First-principles data

According to DFT-LDA, tetragonal NiGe (P4/nmm) has a density of electronic states g(E) within roughly 0.2 eV on either side of the Fermi level of 0.333 states/eV per atom and an average vF of 5.650 10⁵ m/s.

According to optB86b-vdW, rhombohedral Al3B2P3Sb2 (R3m) has a density of electronic states g(E) within roughly 0.2 eV on either side of the Fermi level of 0.128 states/eV per atom.

According to HSE, cubic PtAl7 (Fm-3m) (remark: doubtful) has a density of electronic states g(E) within roughly 0.2 eV on either side of the Fermi level of 0.279 states/eV per atom.

At the GGA-PBEsol level, cubic SrPbFeTaO6 (F-43m) (remark: not the ground state) shows a density of electronic states g(E) within roughly 0.2 eV on either side of the Fermi level of 0.151 states/eV per atom, a spin polarization ratio near the Fermi energy of 12.92 % and a highest spin magnetic moment among all atomic sites of 3.870 Bohr magnetons.

According to DFT-LDA, Ta2IrCo5 (Amm2) has a density of electronic states g(E) within roughly 0.2 eV on either side of the Fermi level of 0.900 states/eV per atom.

According to GGA-PBEsol, Ba2Cd2Au4ZnHg (C222) (remark: doubtful) has a density of electronic states g(E) within roughly 0.2 eV on either side of the Fermi level of 0.468 states/eV per atom.

According to r2SCAN+rVV10, tetragonal Ta2Pt (I4/mcm) has a density of electronic states g(E) within roughly 0.2 eV on either side of the Fermi level of 0.628 states/eV per atom.

According to rev-vdW-DF2, trigonal Sc3C2 (P-3m1) (under 15 GPa) has a density of electronic states g(E) within roughly 0.2 eV on either side of the Fermi level of 0.329 states/eV per atom.

According to DFT-LDA, monoclinic AgSn2 (C2/m) has a density of electronic states g(E) within roughly 0.2 eV on either side of the Fermi level of 0.390 states/eV per atom.

According to r²SCAN, Nb has a density of electronic states g(E) within roughly 0.2 eV on either side of the Fermi level of 1.471 states/eV per atom, an average vF of 5.784 10⁵ m/s, an intraband plasma frequency ωp (isotropic average) of 9.280 eV and a ρ0λ averaged over transport directions of 3.960 10⁻¹⁶ Ω m². In experiments on Nb (Im-3m), the plasma energy is 7.21 eV (from infrared Drude fit, optical) and the product of resistivity and mean free path is 3.7 10⁻¹⁶ Ω m² (the empirical constant of Goodman and Kuhn).

At the r²SCAN level, L12 Fe3Ge (uniaxial strain ∥ [111]: -3%, transverse dimensions constant) shows a density of electronic states g(E) within roughly 0.2 eV on either side of the Fermi level of 0.419 states/eV per atom, an average vF of 5.049 10⁵ m/s, a spin polarization ratio near the Fermi energy of 8.03 %, a highest spin magnetic moment among all atomic sites of 2.694 Bohr magnetons and a uniaxial stress σ (positive in tension) of -10.38 GPa. Experimentally, unstrained Fe3Ge (Pm-3m) has an ordered moment of 2.2 μB (for Fe, magnetization and Mossbauer spectroscopy).

At the rev-vdW-DF2 level, LaZrN2 (R-3m) shows a density of electronic states g(E) within roughly 0.2 eV on either side of the Fermi level of 0.266 states/eV per atom and an average vF of 7.398 10⁵ m/s.

According to GGA-PBEsol, tetragonal Sn2CuIn (P4/mmm) (cell parameters taken from Ag2CuIn) has a density of electronic states g(E) within roughly 0.2 eV on either side of the Fermi level of 0.373 states/eV per atom, an intraband plasma frequency ωp (isotropic average) of 11.07 eV, an intraband plasma energy for polarisation parallel to the basal plane of 11.24 eV, a c-axis unscreened plasma energy of 10.72 eV, a ρ0λ averaged over transport directions of 6.127 10⁻¹⁶ Ω m² and a ρλ perpendicular to the c-axis of 5.984 10⁻¹⁶ Ω m².

At the PBEsol+SOC level, tetragonal CeTeCl (P4/nmm) shows a density of electronic states g(E) within roughly 0.2 eV on either side of the Fermi level of 2.833 states/eV per atom, a highest spin magnetic moment among all atomic sites of 0.883 Bohr magnetons and a largest single-atom μ_orb (magnitude) of 1.089 Bohr magnetons.

According to rev-vdW-DF2, trigonal TiSnSe4 (P-3m1) has a density of electronic states g(E) within roughly 0.2 eV on either side of the Fermi level of 0.183 states/eV per atom, an isotropic shear modulus μ (Hill approximation) of 19.41 GPa, a Hill-averaged Young's modulus of 49.05 GPa, an elastic stiffness c11 of 106.4 GPa, an elastic stiffness c12 of 26.98 GPa and an elastic stiffness c13 of 15.70 GPa.

At the r²SCAN level, tetragonal RbCu4S3 (P4/mmm) (cell parameters taken from KCu4S3) (remark: doubtful: the average over energy may be far from the value at the Fermi level itself, and can even change the other way) shows a density of electronic states g(E) within roughly 0.2 eV on either side of the Fermi level of 0.491 states/eV per atom.

At the GGA-PBEsol level, rhombohedral BaSrIrGa (R3m) shows a density of electronic states g(E) within roughly 0.2 eV on either side of the Fermi level of 0.797 states/eV per atom, an average vF of 2.622 10⁵ m/s, an isotropic shear modulus μ (Hill approximation) of 6.94 GPa, a Hill-averaged Young's modulus of 19.00 GPa, an elastic stiffness c11 of 61.47 GPa and an elastic stiffness c12 of 41.33 GPa.

According to HSE, hexagonal W2AlC (P6_3/mmc) (biaxially strained by -1.5% in the (10-10) plane) has a density of electronic states g(E) within roughly 0.2 eV on either side of the Fermi level of 0.390 states/eV per atom, a strain energy of 8.181 meV/atom and an avg. in-plane stress (+ = tension) of -7.060 GPa.

According to rSCAN, cubic Pd2AgZn (Fm-3m) (under 16 GPa) has a density of electronic states g(E) within roughly 0.2 eV on either side of the Fermi level of 0.159 states/eV per atom and an average vF of 10.80 10⁵ m/s.

At the r²SCAN level, trigonal Ti2NiAl3 (P3m1) (cell parameters taken from Ti2AgAl3) shows a density of electronic states g(E) within roughly 0.2 eV on either side of the Fermi level of 0.746 states/eV per atom.

According to HSE, trigonal Pt7Ni2 (P-31m) (under 2.5 GPa) has a density of electronic states g(E) within roughly 0.2 eV on either side of the Fermi level of 0.504 states/eV per atom, a spin polarization ratio near the Fermi energy of -6.29 % and a highest spin magnetic moment among all atomic sites of 1.482 Bohr magnetons.

According to OFR2, Hf2MoTiN2 (Amm2) has a density of electronic states g(E) within roughly 0.2 eV on either side of the Fermi level of 0.512 states/eV per atom.

According to r2SCAN+SOC, Tl4SbPBi2 (I-4) (on the lattice of In4SbPBi2) has a density of electronic states g(E) within roughly 0.2 eV on either side of the Fermi level of 0.116 states/eV per atom.

According to r²SCAN, Sn2AsSe (R-3m) (on the lattice of Sn2AsTe) has a density of electronic states g(E) within roughly 0.2 eV on either side of the Fermi level of 0.577 states/eV per atom, an average vF of 6.380 10⁵ m/s, an intraband plasma frequency ωp (isotropic average) of 5.419 eV, an intraband plasma energy for polarisation parallel to the basal plane of 5.588 eV, a c-axis unscreened plasma energy of 5.065 eV and a ρ0λ averaged over transport directions of 12.37 10⁻¹⁶ Ω m².